wurtzite-derived Zn2PN3 was studied in HSE, where its E_f equals -0.47 eV/atom.
the (111) K4Tl4Al6Si6O24ClF surface (P23, no. 195) was studied in r²SCAN, where its E_surf equals 0.89 J/m^2.
Within r²SCAN, Rh2P (Fm-3m) is found to have a magnetic moment per atom of 0.00 μB/atom.
Within r²SCAN, the (112) ScHfAu4 surface (P4/mmm, no. 123) is found to have a work function of 3.74 eV.
Nb3Mo2ReAl2 (C2, no. 5) was studied in r2SCAN, for the best-conducting or the mean polarisation (remark: above a zero of ε1 at 0.21 eV that is too damped to count), where its Epl of the lowest plasmon mode (best-conducting or average polarization) equals 20.62 eV.
Within r²SCAN, the (110) Mg2PtGa surface (F-43m, no. 216) is found to have an E_surf of 0.72 J/m^2.
Within r²SCAN, the (110) Rb2Ba2Mg7Ga4F24 surface (Fd-3m, no. 227) is found to have an E_surf of 0.56 J/m^2.
Within r²SCAN, HfZr7O12S4 (P21) is found to have a κL along the highest-κ direction at 300 K (r2SCAN, BTE) of 7.96 W m-1 K-1.
Within r2SCAN+U, gamma-cobalt(II) metavanadate is found to have a bulk modulus B of 100 GPa.
Within HSE, aluminium monotelluride (P-3m1, no. 164) is found to have a computed band gap of 1.52 eV.
Within HSE, tricalcium divanadate (P21/c, no. 14) is found to have a magnetic moment per atom of 0.00 μB/atom.
Within r²SCAN, CdTi3Sn2W3O18 (P-1, no. 2) is found to have a magnetic moment per atom of 0.00 μB/atom.
Within HSEsol, Cr4Ti5GeO18 (P1) is found to have an εs of 22.9.
TiNb4MoAlSn (Pmm2, no. 25) was studied in r²SCAN, where its computed band gap equals 0.00 eV.
Sm4TaN5 (C2/m, no. 12) was studied in r2SCAN, from the optical spectrum, where its free-carrier plasma energy equals 4.41 eV.
Within r²SCAN, the (1-10) Al11O15N surface (P1, no. 1) (remark: may be polar) is found to have an E_surf of 1.72 J/m^2.
diboron trioxide (Imm2, no. 44) was studied in HSE, where its E_f equals -2.42 eV/atom. Experiment gives B2O3 (phase not stated) a formation enthalpy of -1273 kJ/mol, or -2.639 eV/atom (298 K).
wurtzite HgSe (P63mc) was studied in r2SCAN+D4, where its volume equals 29.2 Å^3/atom. Experiment gives HgSe (F-43m) a volume of 27.98 Å³/atom (diffraction).
Within GGA-PBEsol, NbW4Ge2Si8 (I4/mmm, no. 139) is found to have a magnetic moment per atom of 0.00 μB/atom.
MgIn2GeP4 (Pmn21) was studied in r²SCAN, where its computed band gap equals 1.71 eV.
Within r2SCAN+rVV10, from the Fermi surface, Sc15Os5C19 (Cm, no. 8) is found to have an average Drude plasma frequency of 2.16 eV.
antifluorite Rh2As was studied in r²SCAN, where its volume equals 15.4 Å^3/atom.
Within r2SCAN, for the best-conducting or the mean polarisation, Ca2Y6SbSe7 (P63/mmc) (remark: above a zero of ε1 at 1.94 eV that is too damped to count) is found to have an Epl of the lowest plasmon mode (best-conducting or average polarization) of 16.14 eV.
Within r²SCAN, the (001) NaScTi15O32 surface (Pmm2, no. 25) is found to have an E_surf of 0.17 J/m^2.
Zn10Ni3O16 (C2/m, no. 12) was studied in DD-RSH-CAM with spin-orbit coupling, where its computed band gap equals 2.71 eV.
Within Boltzmann equation in r2SCAN+U, VSiO3 (R-3, no. 148) (temperature: 300) (remark: without scattering by spins) is found to have an average κ_lat (r2SCAN+U, 300 K) of 32.5 W m-1 K-1, a lowest directional κL at 300 K (r2SCAN+U, phonon BTE) of 31.38 W m-1 K-1 and a lattice thermal conductivity anisotropy κ_max/κ_min at 300 K (r2SCAN+U, BTE) of 1.05.
ZnInAsTe (R3m, no. 160) was studied in r2SCAN+rVV10, where its bulk modulus B equals 56 GPa.
Within OFR2, Cu13Al2SnS16 (I-42m, no. 121) is found to have an E_f of -0.43 eV/atom.
Within r2SCAN+rVV10, the (012) surface of Cs2BeGeTe4 (Fddd) is found to have an E_surf of 0.20 J/m^2.
Within HSE, TlCuCd2Sb2Se6 (I-42m, no. 121) (temperature: 300) is found to have a κph at 300 K along the most thermally conductive direction, from the BTE at the HSE06 level of 0.28 W m-1 K-1, a mean phonon thermal conductivity κph at 300 K for isotopically pure material (Boltzmann transport, HSE06) of 0.25 W m-1 K-1, a 4-phonon scattering normalised by total scattering for heat-transporting modes at 300 K (phonon Boltzmann equation, HSE06 hybrid DFT) of 28.7 %, a mean free path above which phonons carry half of the heat at 300 K (Boltzmann transport, HSE06) of 1.4 nm, a BTE-calculated a-axis lattice thermal conductivity κL at T = 300 K at the HSE06 level of 0.23 W m-1 K-1 and a phononic thermal conductivity κph parallel to the crystallographic b axis at 300 K from the BTE at the HSE06 level of 0.23 W m-1 K-1.
Within r2SCAN+rVV10, Hg3CdBr8 (R-3m, no. 166) is found to have a bulk modulus B of 19 GPa.
Within r²SCAN, KNa3C18F2 (P6/mmm, no. 191) is found to have an E_f of -0.43 eV/atom.